| Formula | Symmetry | System | Functional | Result | measured |
|---|---|---|---|---|---|
| Pd2NiSn | Fm-3m | on the lattice of Pd2AgSn | DFT-LDA | mean density of states in a window of roughly ±0.2 eV centred on EF 0.691 states/eV per atom; mean Fermi speed 5.142 10⁵ m/s; largest on-site spin moment 0.000 μB | - |
| hexagonal-diamond Ge | P6_3/mmc | +1% uniaxial deformation along [1-100] | MACE-MPA-0 (machine-learned potential) | atomic volume 23.7 Å3/atom | unstrained Ge (Fd-3m): volume = 22.64 Å³/atom (298 K, diffraction) |